Computed values

## Li3Cd2In3 in R3m
DFT-r2SCAN results
bulk modulus K: 41 GPa

## Ti2VO4 in C2/m
r²SCAN+U results
atomic volume: 11 Å3/atom

## BeGeN2 in Pna2_1
DFT-r2SCAN results
calculated minimum direct band gap: 4.14 eV
expt.: BeGeN2 (Pmc21): band gap = 4.9 eV (powder, diffuse reflectance)

## ordered CdSe0.2S0.8 in R3m
r²SCAN+rVV10 results
mass density: 4.98 g/cm3
formation energy ΔEcp relative to the most competing phases: 7 meV atom⁻¹
cohesion energy: 2.93 eV/atom